MACE-MPA-0 (machine-learned potential) gives IrWO₅ (space group Amm2) a frequency of the lowest Γ-point optical mode (negative values denote imaginary frequencies) of 68.27 cm⁻¹. DFT-PBEsol predicts that zinc-blende ZnS (space group F-43m) (+2.4% shear strain between [001] and [110]) (remark: without LO-TO splitting) has a highest phonon wavenumber at q = 0 (without LO–TO splitting) of 281 cm⁻¹. Experiment gives unstrained ZnS (F-43m) a highest zone-centre phonon of 276.9 cm⁻¹ (inelastic neutron scattering at room temperature). DFT-PBEsol gives defect chalcopyrite HgGa2Se4 (space group I-4) (-2% biaxial strain in the (001) plane) a calculated band gap of 0.92 eV. In the lab, unstrained HgGa2Se4 (defect chalcopyrite, I-4) shows a band gap of 1.95 eV (298 K). DFT-PBEsol predicts that ZrTi₃Si₄ (space group P2₁/m) (ε_[010] = +0.75%, uniaxial) has a strain-induced change in total energy of 0.515 meV/atom and an axial stress under uniaxial loading (tensile positive) of 1.548 GPa.